crystal  symmetry  case  lab value  method  calculated electronic band gap [eV]
monoclinic Y4SiPTeSe  P2/m, No. 10  -  -  revTPSS  0.00
Zr2PdAl  -  (110) film, about 11 Å thick, with Si for the outermost Al  -  HSE06  0.00
monoclinic Ag7Cu2  C2/m, No. 12  (100)-oriented surface, thickness t = 8.6 Å  -  HSE06  0.00
trigonal AlSCl  P3m1, No. 156  nanosheet, 1L nanosheet  -  LDA  3.36
trigonal LiLuTe2  P-3m1, No. 164  (11-20)-oriented surface, thickness t = 4.2 Å  -  PBEsol  1.68
tetragonal Sr2AgZn  P4/mmm, No. 123  (110)-oriented surface, thickness t = 8.2 Å  -  HSE12  0.00
Y4BiP3S4  I-42m  -  -  PBEsol  0.00
cubic IrCo2Ga  F-43m, No. 216  (110)-oriented surface, thickness t = 6.2 Å  -  HSE06  0.00
Au  Im-3m  (311) surface, 6.4 Å film  bulk Au (Fm-3m): band gap 0 eV (a metal, no gap)  PBEsol  0.00
Sm-type elemental lithium  -  (0001)-oriented surface, thickness t = 14.9 Å  bulk Li (R-3m): band gap 0 eV (a metal, no gap)  HSE06  0.00
Pb2TiSnO6  Pmm2  -  -  HSE06  3.39
tetragonal LaAgCuGe2  I-4m2, No. 119  -  -  HSE06  0.00
PdAuCuSn2  -  film, in (11-20) orientation,, film thickness ~9 Å, plane indexed on the ordered lattice  -  HSEsol  0.00
tetragonal caesium uranate  I4/mmm, No. 139  (100)-oriented surface, thickness t = 4.4 Å  -  r2SCAN  2.12
orthorhombic Fr2Ni3Te4  Fmmm, No. 69  -  -  HISS  1.75
triclinic CsLiCdO2  P-1, No. 2  (010)-oriented surface, thickness t = 11.2 Å  -  r2SCAN+D4  1.79
cubic CuTeSe  P213, No. 198  -  CuTeSe (phase not stated): band gap 0 eV (a metal, no gap)  OFR2  0.00
tetragonal TiVAl2  I4/mmm, No. 139  (100)-oriented surface, thickness t = 7.7 Å  -  PBEsol  0.00
tetragonal MnFe3Ni2  P4mm, No. 99  (110)-oriented surface, thickness t = 8.0 Å  -  HSE12s  0.00
Y2NBr3  C2/m  -  -  HSE06  2.91
hexagonal caesium magnesium bromide  P63/mmc, No. 194  -  -  GW (G0W0@r2SCAN)  6.53
tetragonal YSc8  I4/mmm, No. 139  (110)-oriented surface, thickness t = 6.9 Å  -  WC  0.00
monoclinic ScGaSi2O7  C2, No. 5  -  -  HSE06  6.11
monoclinic Sr2IrCdIn  Cm, No. 8  -  -  HSE12s  0.00